According to DFT (PBEsol), Sb2Si2O7 (#227) has a density of 5.934 g/cm³, a mean distance to the nearest neighbour of 1.910 Å, a lattice constant a of 9.732 Å and a mean distance from the Si site to its 6 nearest neighbours of 1.836 Å. According to PBE+D3(BJ), VPtS4 (P2/m) has a density of 5.968 g/cm³, a mean distance to the nearest neighbour of 2.372 Å, a lattice constant a of 5.118 Å, a lattice constant b of 3.404 Å, a lattice constant c of 5.976 Å and a β of the conventional cell of 90.10 °. At the DFT (PBEsol) level, Li3In (Fm-3m) shows a density of 3.151 g/cm³, a mean distance to the nearest neighbour of 2.853 Å, a lattice constant a of 6.588 Å and a mean distance from the In site to its 8 nearest neighbours of 2.853 Å. According to PBE+D3(BJ), TaMo2ReS8 (#156) has a density of 6.438 g/cm³, a mean distance to the nearest neighbour of 2.413 Å, a lattice constant a of 3.201 Å, a lattice constant c of 23.71 Å and a mean distance from the Ta site to its 6 nearest neighbours of 2.445 Å. According to DFT (PBEsol), ScGaN2 (#164) has a density of 5.759 g/cm³, a mean distance to the nearest neighbour of 2.167 Å, a lattice constant a of 3.086 Å, a lattice constant c of 14.97 Å and a mean distance from the Ga site to its 6 nearest neighbours of 2.148 Å. According to DFT (PBEsol), In3SbAs2 (P3m1) has a density of 5.651 g/cm³, a mean distance to the nearest neighbour of 2.661 Å, a lattice constant a of 4.401 Å, a lattice constant c of 10.79 Å and a mean distance from the Sb site to its 4 nearest neighbours of 2.768 Å. According to DFT (PBE), TiPtSi (#216) (+1% uniaxial deformation along [001]) has a density of 8.759 g/cm³, a mean distance to the nearest neighbour of 2.556 Å, a shortest distance from Pt to its first shell of neighbours of 2.556 Å, a longest distance from Pt to its first shell of neighbours of 2.556 Å and a mean transverse strain of -0.372 %. At the PBE+D3(BJ) level, In2SSeTe (R3m) shows a density of 6.101 g/cm³, a mean distance to the nearest neighbour of 2.716 Å, a lattice constant a of 3.994 Å and a lattice constant c of 27.68 Å. According to DFT (PBEsol), rutile tin(IV) oxide (#136) has a density of 6.829 g/cm³, a mean distance to the nearest neighbour of 2.067 Å, a lattice constant a of 4.773 Å, a lattice constant c of 3.217 Å and a shortest distance from Sn to another atom of 2.067 Å. Measurements on it find a density of 6.9 g/cm³ (cassiterite, specific gravity) and a = 4.742, c = 3.189 Å (tetragonal, powder, XRD Rietveld refinement). According to DFT (PBE), NbZr5N6 (C2/m) has a density of 7.358 g/cm³, a mean distance to the nearest neighbour of 2.265 Å, a lattice constant a of 14.07 Å, a lattice constant b of 3.228 Å, a lattice constant c of 6.464 Å and a β of the conventional cell of 103.3 °. At the DFT (PBEsol) level, Ba2HfPbO6 (#123) shows a density of 8.377 g/cm³, a mean distance to the nearest neighbour of 2.260 Å, a lattice constant a of 4.220 Å, a lattice constant c of 8.420 Å and a mean distance from the Pb site to its 6 nearest neighbours of 2.130 Å. At the DFT (PBEsol) level, NaCdHBr2 (Pmmm) shows a density of 4.460 g/cm³, a mean distance to the nearest neighbour of 2.529 Å, a lattice constant a of 3.703 Å, a lattice constant b of 3.830 Å, a lattice constant c of 7.775 Å and a mean distance from the Cd site to its 2 nearest neighbours of 1.852 Å. According to DFT (PBEsol), SrCdPb2S6 (#121) has a density of 5.080 g/cm³, a mean distance to the nearest neighbour of 2.558 Å, a lattice constant a of 6.800 Å, a lattice constant c of 11.41 Å and a mean distance from the Cd site to its 4 nearest neighbours of 3.033 Å. According to PBE+D3(BJ), NbSbBr (#156) has a density of 7.080 g/cm³, a mean distance to the nearest neighbour of 2.742 Å, a lattice constant a of 3.243 Å, a lattice constant c of 7.584 Å and a mean distance from the Sb site to its 3 nearest neighbours of 2.966 Å. According to DFT (PBEsol), Cd3Be3S5Te (P3m1) has a density of 4.417 g/cm³, a mean distance to the nearest neighbour of 2.274 Å, a lattice constant a of 3.791 Å, a lattice constant c of 19.70 Å and a mean distance from the Be site to its 4 nearest neighbours of 2.222 Å. At the DFT-LDA level, Ni (Fd-3m) (remark: doubtful) shows a density of 9.245 g/cm³. Measurements on Ni (fcc, Fm-3m) find a density of 8.8 g/cm³ (298 K). At the PBE+D3(BJ) level, InGa3S4 (#156) shows a density of 4.152 g/cm³, a mean distance to the nearest neighbour of 2.392 Å, a lattice constant a of 3.653 Å, a lattice constant c of 15.65 Å and a mean distance from the S site to its 3 nearest neighbours of 2.392 Å. According to DFT (PBEsol), γ-Si3N4 (Fd-3m) (-2.4% biaxial strain in the (001) plane) has a density of 4.136 g/cm³, a mean distance to the nearest neighbour of 1.783 Å, a shortest distance from N to its first shell of neighbours of 1.757 Å, a longest distance from N to its first shell of neighbours of 1.897 Å and a strain normal to the (001) plane of 1.755 %. Measurements on unstrained Si3N4 (γ, Fd-3m) find a density of 4 g/cm³. At the DFT (PBE) level, SiHfCN (#123) shows a density of 8.532 g/cm³, a mean distance to the nearest neighbour of 2.169 Å, a lattice constant a of 3.230 Å, a lattice constant c of 4.339 Å and a mean distance from the Si site to its 6 nearest neighbours of 2.246 Å. According to DFT (PBEsol), Ir2TlSn2 (P-3m1) has a density of 13.76 g/cm³, a mean distance to the nearest neighbour of 2.696 Å, a lattice constant a of 4.573 Å, a lattice constant c of 5.508 Å and a mean distance from the Sn site to its 5 nearest neighbours of 2.776 Å. At the r2SCAN meta-GGA level, cubic Na3SbSe4 (I-43m) shows a density of 3.996 g/cm³, a mean distance to the nearest neighbour of 2.712 Å, a lattice constant a of 7.495 Å and a mean distance from the Se site to its first shell of neighbours of 2.493 Å. When it is measured, a = 7.48 Å (powder XRD). According to DFT (PBE), tricopper germanide (#221) has a density of 8.407 g/cm³, a mean distance to the nearest neighbour of 2.639 Å, a lattice constant a of 3.732 Å and a mean distance from the Cu site to its 12 nearest neighbours of 2.639 Å. According to DFT (PBEsol), Cs2Ca2Cl5Br (#65) has a density of 3.172 g/cm³, a mean distance to the nearest neighbour of 2.907 Å, a lattice constant a of 10.70 Å, a lattice constant b of 11.03 Å, a lattice constant c of 5.350 Å and a mean distance from the Ca site to its 6 nearest neighbours of 2.703 Å. According to r2SCAN meta-GGA, SrSnZr2O6 (#123) has a density of 5.641 g/cm³, a mean distance to the nearest neighbour of 2.242 Å, a lattice constant a of 4.147 Å, a lattice constant c of 8.299 Å and a mean distance from the Sn site to its 12 nearest neighbours of 2.954 Å.